Calculations on Sr₂Zn₃Al₅ (space group P4̄m2) with r²SCAN yield a phonon-induced electrical resistivity parallel to the basal plane at 300 K of 15.22 uOhm cm, a c-axis resistivity due to electron-phonon scattering at 300 K of 31.45 uOhm cm, an electron-phonon interaction constant lambda of 0.394 and a conduction-electron mean free path at 300 K of 9.210 nm. With MACE-MPA-0 (machine-learned potential), we obtain for SrHfCu₄Al₂ (space group P6̄m2) a min. optical phonon freq. at Γ (imag. as negative) of 73.62 cm⁻¹. Calculations on In₂Bi₂Se₅ (space group P3̄m1) (under biaxial strain of -4.5% in the (0001) plane, other dimensions fixed) with r2SCAN+D3(BJ) yield an average nearest-neighbor distance of 2.814 Å, a d_min(Bi–first shell) of 2.798 Å and a maximum distance from Bi to its first-shell neighbors of 3.041 Å. With PBEsol+D3, we obtain for Ba₂AuSb (space group R3̄m) a volume per atom of 33.1 Å³/atom. Calculations on MgTlInZnF₆ (space group F4̄3m) with HISS+SOC (remark: doubtful) yield a hole effective mass m_h* harmonically averaged over directions of 1.238 m0. With LDA, we obtain for LaLu2Ga2 (space group Fmmm) a calculated band-gap energy of 0.00 eV. With HSE06, we obtain for Fe2CoSn3 (space group Cmmm) a volume per atom of 19.1 Å³/atom. With r2SCAN+rVV10, we obtain for Ga3AlSbAs3 (space group Pm) a heat of formation of -0.38 eV atom⁻¹. With r²SCAN, we obtain for Ti₆PtPd (space group Pm3̄) a resistivity ρ at 300 K of 86.7 uOhm cm. With HSE06+D3(BJ), we obtain for Zr3S3Se2Te (space group P3m1) (-0.8% biaxial strain in the (0001) plane) a DOS near E_F (about ±0.2 eV) of 0.145 states/eV per atom, an energy relative to the unstrained structure of 1.296 meV atom⁻¹ and an average in-plane stress (tensile positive) of -0.979 GPa. With r²SCAN, we obtain for K₂TlAsF₆ (space group R3) a heat of formation of -2.46 eV atom⁻¹. Calculations on RhIr₄Al₅ (space group P4/mmm) with PET-OMat-S (machine-learned potential) yield a G_VRH of 102.3 GPa, a modulus of elasticity (Hill average) of 265.8 GPa, a single-crystal elastic constant C11 of 326.6 GPa, a single-crystal elastic constant C12 of 166.2 GPa, a single-crystal elastic constant C13 of 169.1 GPa and a single-crystal elastic constant C33 of 318.2 GPa. Calculations on Hf3Ge3N8 (space group R-3m) with SevenNet-l3i5 (machine-learned potential) yield a G_VRH of 103.0 GPa, a modulus of elasticity (Hill average) of 260.3 GPa, a single-crystal elastic constant C11 of 332.1 GPa, a single-crystal elastic constant C12 of 107.6 GPa, a single-crystal elastic constant C13 of 108.2 GPa and a single-crystal elastic constant C33 of 340.9 GPa. With HSE06, we obtain for LiHSe (space group Cc) (-1.6% strain applied along the [001] axis) a calculated band-gap energy of 3.80 eV. In experiments on BeSe (F-43m), the smallest direct gap is 5.5 eV (zincblende, direct gap at zone centre). Calculations on B3 BeSe with DD-r2SCANH yield a calculated E_g (direct) of 6.071 eV. With mBEEF, we obtain for Ti₃Mo₂Co (space group P4/mmm) a DOS near E_F (about ±0.2 eV) of 1.022 states/eV per atom, an electron spin polarization in an energy window around E_F of 6.17 % and a maximum local spin moment of 1.243 Bohr magnetons. With PET-OMat-S (machine-learned potential), we obtain for NbTi₃Sb₂P₂ (space group P3m1) (+1.5% strain applied along the [0001] axis) (remark: without LO-TO splitting) a highest phonon wavenumber at q = 0 (without LO–TO splitting) of 407 cm⁻¹. Calculations on RbGaGeBrCl₅ (space group P1) with MACE-MPA-0 (machine-learned potential) yield a θ_D^el of 144.9 K. Calculations on Ti₃Sn (space group Pm3̄m) with SevenNet-l3i5 (machine-learned potential) (remark: without LO-TO splitting) yield a highest phonon wavenumber at q = 0 (without LO–TO splitting) of 187 cm⁻¹. With GGA-PBEsol, we obtain for AlGa₃GeAs₂Se (space group Cm) a volume per atom of 23.2 Å³/atom. Experiment gives unstrained CaCoOS (P63mc) an ordered moment of 2.72 μB (for Co, 8 K, neutron powder diffraction). With r²SCAN, we obtain for CaCoOS (space group Cmc2₁) (+4.5% shear, axes [010] and [100]) a frequency of the highest optical mode at Γ in the computed cell of 645.9 cm⁻¹, a maximum local spin moment of 2.253 Bohr magnetons, an energy relative to the unstrained structure of 4.121 meV atom⁻¹ and a shear stress of 1.761 GPa. With HSE06+D3, we obtain for CaMgBiCl (space group R3̄m) a calculated E_g (direct) of 2.045 eV. Calculations on MgCdTe2 (space group Amm2) with MACE-MPA-0 (machine-learned potential) yield a volume per atom of 36.9 Å³/atom. Calculations on Mg4GeS5 (space group I4) with LDA yield a heat of formation of -1.33 eV atom⁻¹.